Calculated properties

- orthorhombic Ca7O16PdZn8 (Pmn2_1, No. 31): r2SCANh calculated band gap Eg 2.80 eV
- orthorhombic KSe4Zr2 (Cmcm, No. 63): r2SCAN+rVV10 shear modulus 32 GPa, Young's modulus of elasticity 81 GPa
- monoclinic ordered InAs0.6P0.4 (C2, No. 5): r2SCAN meta-GGA compression modulus 62 GPa
- rhombohedral F3HgK (R3c, No. 161): r2SCAN meta-GGA shear modulus 9 GPa, Young's modulus of elasticity 25 GPa
- orthorhombic O4SnSr2 (Pbam, No. 55), (101)-oriented surface: r2SCAN meta-GGA surface energy 0.81 J/m²
- monoclinic CuSbSc2Te2 (P2/m, No. 10), (001)-oriented surface: r2SCAN+rVV10 surface energy 0.21 J/m²
- trigonal K2Sc6Te9 (P-3m1, No. 164): r2SCAN+rVV10 formation energy per atom -1.45 eV/atom
- cubic CrN4Ti3 (Pm-3m, No. 221): r2SCAN meta-GGA volume 9.3 Å³/atom
- hexagonal As3CaZn3 (P6_3/mmc, No. 194): r2SCAN meta-GGA theoretical density 5.07 g cm⁻³, energy above the lowest-energy combination of other phases 102 meV/atom, cohesive energy of the solid 2.70 eV/atom, density of states at the Fermi energy 0.33 per eV per atom
- BeB6C (C2/m), (31-1) surface: r2SCAN meta-GGA surface energy 2.74 J/m²
- orthorhombic Ga8Pd3Tm3 (Immm, No. 71), (123)-oriented surface: r2SCAN meta-GGA surface energy 1.27 J/m²
- cubic Ag4Cl2S (Fd-3m, No. 227): r2SCAN+rVV10 formation energy per atom -0.31 eV/atom
- rhombohedral CsF6Ta (R-3m, No. 166): r2SCAN meta-GGA net magnetization 0.00 μB per atom
- rhombohedral C3CaHf8N7Y (R3m, No. 160), (0001)-oriented surface: r2SCAN meta-GGA (remark: on the second side of (0001), N next to Ca, H to N) r2SCAN dissociative adsorption energy of NH3 (adjacent fragments) -1.60 eV
- cubic NbOSc3 (Pm-3m, No. 221): r2SCAN meta-GGA theoretical density 4.66 g cm⁻³, energy above the lowest-energy combination of other phases 127 meV/atom, cohesive energy of the solid 5.43 eV/atom, density of states at the Fermi energy 0.88 per eV per atom
- NaMgWN3 (Pca21): r2SCAN meta-GGA formation energy per atom -0.80 eV/atom
- tetragonal ClMoO5PRb (P4/nmm, No. 129): r2SCAN+U highest magnetic moment on any atom 0.42 μB, magnetization 0.00 T, energetic preference for ferromagnetism over the lowest-lying alternative ordering -2 meV per magnetic atom; vs measured: ordered moment = 0.53 μB (for Mo, at 1.5 K, by neutron diffraction, on a powder)
- SnB3O6 (Pa-3): r2SCAN meta-GGA (remark: with most of the surface rearranged) average surface energy of the equilibrium crystal shape 0.30 J/m², surface area fraction of the dominant form on the equilibrium crystal shape 100 %, flatness of the equilibrium crystal habit 1, particle elongation (Gibbs–Wulff construction) 1, sphericity of the Wulff shape 0.85, formation energy of a 5 nm nanoparticle -2.201 eV/atom
- tetragonal AlK2MnO4 (I-4, No. 82): r2SCAN+U theoretical density 3.22 g cm⁻³, energy above the lowest-energy combination of other phases 82 meV/atom
- CaGa2O4 (P21/c): r2SCAN meta-GGA hydrogenic donor binding energy 60.3 meV, effective donor Bohr radius aD 10.9 angstrom, effective static dielectric constant seen by a point charge 11.1
- hexagonal ordered W1.5Mo0.5N3 (P6_3/mcm, No. 193): DFT (PBEsol) shear modulus 200 GPa, Young's modulus of elasticity 483 GPa
- CuGaAl (F-43m), (111) surface: r2SCAN meta-GGA surface energy 1.25 J/m²
- monoclinic GeTe2 (P2_1/c, No. 14): r2SCAN+D4 exfoliation energy 13.7 meV/Å², exfoliation energy per unit area without the van der Waals term 5.5 meV/Å²
- tetragonal IrO6Sc2 (P4_2/mnm, No. 136): r2SCAN meta-GGA compression modulus 195 GPa